Crystal & Symmetry & Method & Result & observed \\
\hline
BaY2MnS5 & I4/mcm & DFT (r2SCAN) & maximum sphere-projected spin moment 3.99 μ_B & - \\
CeHg3Se2F6 & C2/m & hybrid DFT (HSE06) & theoretical E$_g$ 2.5 eV & - \\
Sc$_2$NiAuC & P4/mmm, No. 123 & DFT (r2SCAN) & ε$_1$ at 633 nm 2.2; ε″(633 nm) 14 & - \\
KAlTiO4 & P31c & DFT (r2SCAN) & effective mass of electrons in the (001) plane 1.2 m_0; electron effective mass along the c axis 0.76 m_0 & - \\
CsRb$_3$W$_2$S$_8$ & P$\bar{3}$m1, No. 164 & r2SCAN+rVV10 & distance between the nearest tungsten and sulfur atoms 2.17 Å; distance between the nearest rubidium and sulfur atoms 3.17 Å; distance between the nearest cesium and sulfur atoms 3.43 Å & - \\
CmAuAl4Ge2 & R-3m & DFT (r2SCAN) & mean Bader volume per curium atom 21.8 Å³; mean atoms-in-molecules (AIM) basin volume for Au 39.4 Å³; mean atoms-in-molecules (AIM) basin volume for Al 8.3 Å³; mean atoms-in-molecules (AIM) basin volume for Ge 33.1 Å³ & - \\
Sc3Rh4As4 & Immm & DFT (r2SCAN) & ratio of absorption cross-section to particle volume for a small sphere suspended in water at wavelengths of 400 to 700 nm 12 μm²/μm³; ratio of absorption cross-section to particle volume for a small sphere suspended in water at wavelengths of 700 to 1350 nm 5.1 μm²/μm³ & - \\
LaFeO$_3$ & Imma, No. 74 & r2SCAN+U & incompressibility 179 GPa & LaFeO3 (Pnma): bulk modulus 170 GPa (powder, 290 K, high-pressure neutron diffraction to 5.5 GPa) \\